Calculated properties

Calculations on Rb2Ga2SiGe (space group P-6m2) ((0001)-plane biaxial strain: +3%, cell clamped out of plane) with HSE06 hybrid DFT (remark: without LO-TO splitting) yield a highest zone-center phonon of 316 cm-1. With DFT-LDA, we obtain for Zr2TiSn (space group P4/mmm) a volume of 19 Å³/atom. With PET-OMat-S (machine-learned potential), we obtain for K2NaLiTe2 (space group P-4m2) a bulk modulus of 18 GPa. Calculations on Ru2CoAl3 (space group P4/mmm) with OFR2 yield a density of states within about 0.2 eV of the Fermi level of 0.655 states/eV per atom. Calculations on Zr6CdAg (space group Pm-3) with r2SCAN meta-GGA yield an electron-phonon coupling constant λ of 0.617 and an electrons' mean free path at 300 K of 2.972 nm. Calculations on YPt2Ga3 (space group P6/mmm) with r2SCAN meta-GGA yield a resistivity times mean free path, ρλ (along c) of 13.87 10⁻¹⁶ Ω m². With SevenNet-0 (machine-learned potential), we obtain for VRh (space group Cmmm) (+3% isotropic strain within the (100) plane) an energy relative to the unstrained cell of 13.85 meV/atom and a mean in-plane stress, positive in tension of 5.500 GPa. With DFT (PBEsol), we obtain for HfZrO (space group P3m1) a resistivity times mean free path, ρλ (mean over directions) of 17.53 10⁻¹⁶ Ω m², a resistivity times mean free path, ρλ (in the basal plane) of 25.73 10⁻¹⁶ Ω m², a resistivity times mean free path, ρλ (along c) of 10.71 10⁻¹⁶ Ω m², a Poisson's ratio (Hill average) of 0.268, a longitudinal speed of sound in a polycrystal of 5.537 km/s and a transverse speed of sound in a polycrystal of 3.117 km/s. With HSE06 hybrid DFT, we obtain for Ag3As11 (space group Cm) ((001)-plane biaxial strain: +2%, cell clamped out of plane) (remark: doubtful: a label or description may not fit the structure that was computed) a mean in-plane stress, positive in tension of 1.597 GPa. With HSE06 hybrid DFT, we obtain for FePd2Pt (space group P4/mmm) a magnetic moment of 1.2 μB/atom. Calculations on InGa3P3Sb (space group P3m1) (at 2 gigapascals) with HSE06 hybrid DFT yield a theoretical smallest direct gap of 0.379 eV. With BLYP, we obtain for BaAg2SiS3Se (space group Cm) a hole mass (harmonic mean over directions) of 0.646 m_e. With r2SCAN meta-GGA, we obtain for Ti2MoZn (space group Fm-3m) a volume of 15 Å³/atom. With DFT-LDA, we obtain for TaCu3 (space group P4/mmm) a density of states within about 0.2 eV of the Fermi level of 0.663 states/eV per atom and a mean Fermi velocity of 4.768 10⁵ m/s. With HSE12s, we obtain for B6N2P2SbAs (space group P1) a theoretical band gap of 1.4 eV. Calculations on ordered Ga0.2Al0.8N (space group Imm2) with PET-OMAD-S (machine-learned potential) (remark: without LO-TO splitting) yield a highest zone-center phonon of 769 cm-1. With DFT-LDA, we obtain for calcium fluorobromide (space group F-43m) a volume of 21 Å³/atom. Calculations on YbWO4 (space group Cmmm) with r2SCAN meta-GGA (remark: without LO-TO splitting) yield a highest zone-center phonon of 791 cm-1. With DFT (PBEsol), we obtain for CsCaAs (space group P4/nmm) (remark: without LO-TO splitting) a highest zone-center phonon of 217 cm-1. With DFT (PBEsol), we obtain for KAuS2 (space group Pmmm) an elastic Debye temperature of 157.6 K. Calculations on Hf2GaN (space group P63/mmc) (under uniaxial strain of +0.5% in the [1-100] direction) with GAM yield a volume of 16 Å³/atom. Calculations on KAgMgS2 (space group P2/c) with HSE06 hybrid DFT yield a theoretical smallest direct gap of 3.242 eV. Calculations on BaPdCdGa (space group R3m) (under uniaxial strain of +1% in the [0001] direction) with HSE06 hybrid DFT yield a volume of 27 Å³/atom. With HSE06 hybrid DFT, we obtain for ZnMn2SnO6 (space group R3) a theoretical band gap of 2.1 eV. Calculations on BaCa3Zn4Ge4 (space group C2/m) (under uniaxial strain of -2.4% in the [001] direction) with r²SCAN+SOC yield a volume of 23 Å³/atom. Calculations on Ba2CaTaS6 (space group C2/m) with r²SCAN+D3(BJ)-ATM yield a volume of 25 Å³/atom. Calculations on PbGe2F6 (space group C2/m) with DFT (PBEsol) yield a volume of 17 Å³/atom. With r2SCAN meta-GGA, we obtain for HfSn2O6 (space group P-31m) a lowest optical phonon at the zone centre (negative if imaginary) of 104.8 cm⁻¹, a mean electronic relative permittivity of 4.207 and a long-wavelength refractive index (mean over directions) of 2.051. Calculations on SnGe4SiN8 (space group R3m) with PET-OMat-S (machine-learned potential) yield a shear modulus (Hill average) of 153.7 GPa, a Young's modulus (Hill average) of 370.1 GPa, an elastic constant C11 of 441.7 GPa, an elastic constant C12 of 113.1 GPa, an elastic constant C13 of 77.98 GPa and an elastic constant C33 of 456.0 GPa. Calculations on Sc2YN3 (space group Cmcm) with PET-OMat-S (machine-learned potential) yield a shear modulus (Hill average) of 133.2 GPa, a Young's modulus (Hill average) of 317.9 GPa, a Poisson's ratio (Hill average) of 0.194, a longitudinal speed of sound in a polycrystal of 8.523 km/s, a transverse speed of sound in a polycrystal of 5.252 km/s and an elastic Debye temperature of 740.2 K. Calculations on RbKS (space group P42/mmc) with DFT (PBEsol) yield an elastic Debye temperature of 188.0 K. With DFT-LDA, we obtain for HgIn2Se4 (space group I-4) a theoretical band gap of 0.4 eV. In experiments on it, the band gap is 1.58 eV (experimental column of Table 2).